ZnH2C4O4 (C2/c): calculated and measured properties

Volume. Calculations give 10.9 Å³/atom with DFT-r2SCAN. Measurements give 10.84 Å³/atom (298 K, diffraction).